Simulation summary

In the lab, unstrained CuSbSe2 (Pnma) shows a band gap of 1.09 eV. HSE06 predicts that příbramite (copper antimony diselenide) (ε_biax = +3% in the (001) plane, all other strains zero) has a theoretical band gap of 1.08 eV.

When Ga2La (P6/mmm) is measured, a = 4.32, c = 4.427 Å (C32). PBEsol predicts that Ga2La (space group P6/mmm) has a lattice constant a of 4.273 Å, a lattice constant c of 4.379 Å, a density of 6.675 g/cm³ and a mean distance to the nearest neighbour of 2.744 Å.

PET-OMat-S (machine-learned potential) predicts that MoCrC2 (space group P4/mmm) has a shear modulus (Hill average) of 127.5 GPa, a Young's modulus (Hill average) of 326.3 GPa, an elastic constant C11 of 402.2 GPa, an elastic constant C12 of 203.1 GPa, an elastic constant C13 of 117.7 GPa and an elastic constant C33 of 539.5 GPa.

When Zr2Cu (I4/mmm) is measured, the formation enthalpy is -33 kJ/mol, or -0.114 eV per atom (by calorimetry). r2SCAN predicts that C11b Zr2Cu (remark: doubtful: it includes the strain energy of another functional's geometry) has a formation energy of -0.14 eV/atom.

SevenNet-0 (machine-learned potential) predicts that Al2B3N3P2 (space group Cm) has a volume of 9.9 Å³/atom.

PBEsol gives CaFBr (space group P4/nmm) (in the CaFCl lattice) a mean distance to the nearest neighbour of 2.521 Å and a mean distance from the Br site to its 13 nearest neighbours of 3.122 Å.

Experimentally, unstrained NbC (Fm-3m) has a bulk modulus of 296 GPa. PET-OMAD-S (machine-learned potential) gives NbC (space group P63/mmc) (on the lattice of NbN) a bulk modulus of 351 GPa.

Experiment gives Al2Se3 (Cc) a volume of 24.63 Å³/atom (diffraction). PBEsol predicts that Al2Se3 (aluminium selenide) (space group R-3c) has a volume of 20.4 Å³/atom.

PBEsol gives MnW2Si (space group Fm-3m) (remark: not the ground state) a volume of 13.6 Å³/atom.

r2SCAN+rVV10 predicts that GeBi4Te7 (space group P-3m1) has a volume of 33.5 Å³/atom.

LAK predicts that AlY3O6 (space group R-3) has an electron effective mass of 2.21 m_e.

PBE predicts that L11 CuNi (space group R-3m) (remark: doubtful: it includes the strain energy of another functional's geometry) has a formation energy of 0.04 eV/atom.

PBE gives SiGe3 (space group P3m1) (ε_biax = +3% in the (0001) plane, all other strains zero) an energy relative to the unstrained cell of 20.40 meV/atom and a mean in-plane stress, positive in tension of 4.426 GPa.

PBEsol predicts that TaZrC2 (space group P4/mmm) (under +4.5% shear between [001] and [110]) (remark: without LO-TO splitting) has a highest zone-center phonon of 640 cm-1.

r2SCAN predicts that Zr2Pb4Sb2O13 (space group Imm2) (external pressure of 6 GPa) has a longest distance from Zr to its first shell of neighbours of 2.094 Å and a change in volume of -3.836 %.

PBE gives Sn6Cr2Mo (space group C222) a density of 8.147 g/cm³, a mean distance to the nearest neighbour of 2.917 Å, a lattice constant a of 5.352 Å, a lattice constant b of 9.193 Å, a lattice constant c of 7.558 Å and a mean distance from the Sn site to its 10 nearest neighbours of 3.029 Å.

PBEsol predicts that Ga3Al3As5Sb (space group P3m1) (+2% biaxial strain in the (0001) plane, other dimensions held) has a mean distance to the nearest neighbour of 2.486 Å, a shortest distance from Al to its first shell of neighbours of 2.475 Å and a longest distance from Al to its first shell of neighbours of 2.516 Å.

PBE+U gives NaGdCl4 (space group P-1) a formation energy of -2.55 eV/atom.

revTPSS gives ThGe2 (thorium digermanide) (space group I41/amd) a theoretical band gap of 0.00 eV.

rev-vdW-DF2 gives AlB2N3 (space group R-3c) a volume of 10.3 Å³/atom.

HSE06@PBE gives Hg3MgS4 (space group Pm) a theoretical smallest direct gap of 1.172 eV.

MACE-MPA-0+D3(BJ) (machine-learned potential) predicts that Al3Ga2N2As3 (space group Cm) (remark: doubtful: it relaxed to a cell whose proportions differ from the given one's by over 8%) has a shear modulus (Hill average) of 36.11 GPa and a Young's modulus (Hill average) of 95.59 GPa.

SevenNet-l3i5 (machine-learned potential) gives VTaC2 (space group P4/mmm) a lowest optical phonon at the zone centre (negative if imaginary) of 113.0 cm⁻¹.

HSE06 predicts that Al2GaSb3 (space group Imm2) has a theoretical band gap of 1.61 eV.

PBE+D3 gives GeSiO4 (space group Fmmm) (external pressure of 12 GPa) a theoretical smallest direct gap of 4.278 eV.

GFN1-xTB (tight binding) gives Ti3MoS8 (space group P-6m2) (+2.4% uniaxial strain along [11-20]) (remark: doubtful: this method may have relaxed the cell to another structure than the given one) a uniaxial stress, positive in tension of 2.422 GPa.

mBJ predicts that Ga2Al2SiO8 (space group Cm) (+0.75% biaxial strain in the (001) plane) has an electron effective mass of 0.44 m_e.

PET-OMat-S (machine-learned potential) gives D0a AlCu3 (ε_biax = +1% in the (010) plane, all other strains zero) an energy relative to the unstrained cell of 2.199 meV/atom and a mean in-plane stress, positive in tension of 2.799 GPa.

In the lab, CsGeBr3 (R3m) shows a = 7.905, c = 9.976 Å (powder X-ray diffraction). PBEsol gives rhombohedral caesium germanium bromide a density of 4.472 g/cm³, a mean distance to the nearest neighbour of 2.867 Å, a lattice constant a of 7.738 Å and a lattice constant c of 9.567 Å.

PBEsol predicts that Zn8S7Se (space group P3m1) (at 15 GPa) has a theoretical smallest direct gap of 2.117 eV.

PET-OMAD-S (machine-learned potential) gives GaScYN3 (space group Imm2) a formation energy of -1.27 eV/atom.

PET-OMat-S (machine-learned potential) predicts that VSi2C2Sn (space group P3m1) has a volume of 13.9 Å³/atom.